First-principles data

Ge5SiSn2 (P3m1)
functional: GGA-PBEsol
atomic volume: 25.3 Å3/atom

NiSb (F-43m)
functional: LAK
remark: doubtful: it includes the strain energy of another functional's geometry
E_form: 0.24 eV per atom
expt.: NiSb (γ, P63/mmc): formation enthalpy -66.2 kJ/mol

AsNb2P3Ta2 (Cm), biaxial ε_∥ = -2.4%, (010) plane
functional: GGA-PBEsol
remark: doubtful
DOS near E_F (about ±0.2 eV): 0.118 states/eV per atom

AlN (F-43m), biaxial ε_∥ = -2%, (111) plane
functional: DFT-LDA
theoretical energy gap: 3.14 eV
expt.: unstrained AlN (zincblende, F-43m): band gap 5.34 eV

NiRu2 (C2/m), biaxial ε_∥ = -0.5%, (001) plane
functional: MACE-MPA-0 (machine-learned potential)
atomic volume: 12.9 Å3/atom

Au2Pb (Fd-3m), biaxial ε_∥ = +2.4%, (110) plane
functional: GGA-PBEsol
half-trace of the in-plane stress tensor (compression negative): 2.704 GPa

NbSi2 (Fm-3m)
functional: r2SCAN+rVV10
remark: doubtful
DOS near E_F (about ±0.2 eV): 0.686 states/eV per atom

Ba3Hf2O9Zr (Cmmm)
functional: GGA-PBE
average electron effective mass: 0.50 m_0

LiFeTiO4 (C2)
functional: r2SCAN meta-GGA
maximum spin magnetic moment on a single atom: 3.973 μ_B

TiW (Pm-3m), biaxial ε_∥ = +1%, (001) plane
functional: PET-OMAD-S (machine-learned potential)
lowest ω_opt(Γ) (< 0 if imaginary): 255.7 cm^-1

Co4HfSi4Zr (C2/m), uniaxial strain ∥ [100]: -3%, transverse dimensions constant
functional: GGA-PBE
DOS near E_F (about ±0.2 eV): 0.522 states/eV per atom

Mo3S3Se3Te2W (Pm)
functional: MACE-MPA-0+D3(BJ) (machine-learned potential)
atomic volume: 20.7 Å3/atom

Rb4SnS4 (P-43m), on the lattice of Cs4SnS4
functional: revPBE
theoretical min. direct gap: 1.807 eV

Y2In3N5 (Immm)
functional: GGA-PBE
atomic volume: 13.9 Å3/atom

Au4NaSb2 (R-3m)
functional: GGA-PBE
E_form: -0.13 eV per atom

F3ISn2 (Cmcm), -0.5% strain applied along the [100] axis
functional: PET-MAD-S 1.6 (machine-learned potential)
atomic volume: 22.9 Å3/atom
expt.: unstrained F3ISn2 (Cmcm): volume 22.97 Å³/atom (diffraction)

S3W (Pm-3m)
functional: GFN1-xTB (tight binding)
atomic volume: 25.4 Å3/atom

BAlN2 (P-6m2)
functional: GGA-PBE
theoretical min. direct gap: 2.932 eV

wurtzite SeZn (P6_3mc)
functional: GGA-PBEsol
unit cell dimension a: 3.980 Å
lattice parameter c: 6.540 Å
crystal density: 5.345 g/cm^3
mean nearest-neighbour distance: 2.441 Å
shortest Zn–neighbor distance in the first coordination shell: 2.441 Å
longest Zn–X distance (X = first-shell neighbor): 2.446 Å
expt.: a = 3.98, c = 6.53 Å (wurtzite), density 5.26 g/cm³ (wurtzite, 300 K)

MgO6Zn5 (Cm), -1% strain applied along the [100] axis
functional: HSE06@PBE
theoretical min. direct gap: 2.949 eV

Co3MnNi (R3m), under an applied pressure of 6 GPa
functional: GGA-PBEsol
atomic volume: 10.0 Å3/atom

beta-cristobalite O2Si (I-42d), under an applied pressure of 2.5 GPa
functional: HSE06@PBE
theoretical min. direct gap: 7.890 eV
expt.: O2Si (P42/mnm) at ambient pressure: optical gap 8.75 eV (single crystal, 290 K, optical absorption threshold)

LaYGa2O6 (R32)
functional: MACE-MPA-0 (machine-learned potential)
lowest ω_opt(Γ) (< 0 if imaginary): -111.4 cm^-1

WC-type NV
functional: GGA-PBEsol
average Fermi velocity: 2.532 10⁵ m/s
Voigt–Reuss–Hill shear modulus: 279.8 GPa
polycrystalline Young's modulus (Hill): 667.7 GPa
C11: 668.9 GPa
C12: 206.8 GPa
C13: 145.7 GPa
expt.: NV (Fm-3m): shear modulus 159 GPa (isotropic average); NV (NaCl type, Fm-3m): Young's modulus 357 GPa

hcp Zn, +1% strain applied along the [0001] axis
functional: GGA-PBE
unit cell dimension a: 2.631 Å
lattice parameter c: 5.168 Å
crystal density: 7.006 g/cm^3
mean nearest-neighbour distance: 2.631 Å
shortest Zn–neighbor distance in the first coordination shell: 2.631 Å
longest Zn–X distance (X = first-shell neighbor): 2.998 Å
expt.: unstrained Zn (distorted hcp, P63/mmc): density 7.14 g/cm³ (298 K); unstrained Zn (hexagonal, P63/mmc): a = 2.66, c = 4.94 Å

AlB3P3Sb (Amm2)
functional: PET-MAD-S 1.6 (machine-learned potential)
atomic volume: 15.2 Å3/atom

Ge4LaMn6P2 (Cmcm)
functional: GGA-PBE
total magnetic moment per atom: 0.93 Bohr magnetons per atom

Li7Pb2 (Cmmm), -0.75% uniaxial strain along [100]
functional: GGA-PBE
atomic volume: 18.7 Å3/atom
expt.: unstrained Li7Pb2 (P-3m1): volume 18.66 Å³/atom (diffraction)

CuO (P42/mmc), -0.75% biaxial strain in the (001) plane
functional: GGA-PBE
out-of-plane strain ε_⊥ for the (001) orientation: 0.547 %

SSeW (P-3m1), P-3m1 chemical order, 0% hetero-pairs
functional: PET-OMat-S+D3(BJ) (machine-learned potential)
atomic volume: 18.8 Å3/atom

AgHoS2 (I4_1/amd), in the unit cell of HoAgSe2
functional: GGA-PBEsol
remark: doubtful
DOS near E_F (about ±0.2 eV): 0.707 states/eV per atom
spin polarisation near the Fermi level: -79.74 %

Se (C2/m)
functional: PBE+D4+SOC
theoretical energy gap: 0.00 eV
expt.: Se (hexagonal, P3121): band gap 1.74 eV (300 K, direct)